Compound  Space group  System  Method  Remark  Calculated minimum direct energy gap [eV]  expt.
Mg2HfGeO6  No. 146  -  LAK  -  4.696  -
diamond-cubic Ge  Fd-3m  at 1.5 GPa  DFT (PBE)  -  0.347  -
Ca4P2O  No. 139  constrained to the Ca4As2O lattice  r2SCAN+D3(BJ)  -  1.884  -
ordered Mg0.25Zn0.75S0.5Se0.5  No. 6  under +1.2% shear between [001] and [100]  HSE06+D3(BJ)  -  2.711  -
cadmium metastannate (CdSnO3)  No. 155  -  r2SCAN meta-GGA  -  1.177  CdSnO3 (Pnma): optical gap 3.0 eV (at an unstated temperature)
β-silicon carbide  -  (111) in-plane biaxial strain of +3%  PBE0@PBE  -  6.075  unstrained SiC (cubic, F-43m): smallest direct gap 6.0 eV (300 K)
LiAgSe  No. 216  -  HSE06 hybrid DFT  -  1.274  -
Tl6TeO6  No. 148  uniaxially strained by +2.25% along [1-100], zero transverse strain  HSE06@PBE  -  2.465  -
TiPtS2Se2  No. 10  -  B3LYP  -  1.220  -
Pb2BiTaO6  No. 25  -  HSE06@PBE  -  2.602  -
BiScSeTe2  -  two-dimensional crystal  DFT (PBEsol)  -  0.699  -
ordered In0.25Al0.75P  No. 6  -  r2SCAN meta-GGA  -  2.100  -
MoSeS  P-3m1  -  DFT (PBEsol)  -  0.837  -
lanthanum silver oxysulfide (LaAgOS)  No. 156  under +2.25% shear between [1-100] and [0001]  LAK  -  0.330  -
potassium hexafluoronickelate(IV) (K2NiF6)  No. 225  -  DFT (PBE)  -  1.677  -
AgInSSe  I212121  -  DFT (PBE)  doubtful: the gap is so narrow that the bands may be crossed or inverted  0.138  -
lithium hexafluoroaurate (LiAuF6)  No. 148  -  r2SCAN meta-GGA  -  2.658  -
Janus SnSSe  P3m1  -  LDA (VWN)  -  1.005  -
ordered Mg0.5Cd0.5Te  No. 156  -  HSE06@PBE  -  2.221  -
Sr2OTe  No. 166  -  DFT (PBE)  -  1.085  -
ordered W0.25Mo0.75S2  No. 187  (0001) in-plane biaxial strain of -1%  PBE0@PBE  -  3.081  -
Ba2SnTiO6  No. 123  (001) in-plane biaxial strain of +4.5%  GLLB-SC  -  3.807  -
ordered Ge0.6Si0.4  No. 166  (0001) in-plane biaxial strain of -1.2%  DFT (PBEsol)  -  0.769  -
HfZrO4  Pc  -1.5% biaxial strain in the (001) plane  HSE06 hybrid DFT  -  5.881  -
lonsdaleite silicon  -  -  DFT-LDA  -  0.936  Si (phase not stated): smallest direct gap 3.4 eV (4.2 K, at Γ point)
B2 cesium chloride  -  -  DFT (PBE)  -  4.997  band gap 8.3 eV
ordered Mg0.5Zn0.5Sc2O4  No. 216  under uniaxial strain of -1.2% in the [001] direction  rev-vdW-DF2  -  3.518  -
ordered Mg0.375Zn0.625S  No. 6  (100) in-plane biaxial strain of -2%  HSE06@PBE  -  3.559  -
ordered Ge0.25Si0.75  No. 44  (010) biaxial strain, ε∥ = +1.5%, ε⊥ = 0  GFN1-xTB (tight binding)  -  0.575  -
cesium manganese iodide (CsMnI3)  No. 194  -  revTPSS  -  2.156  -
InB2N3  No. 42  -  DFT-LDA  -  2.914  -
Li4Cl3Br  C2/m  +3% biaxial strain in the (001) plane, other dimensions held  DFT (PBE)  -  5.421  -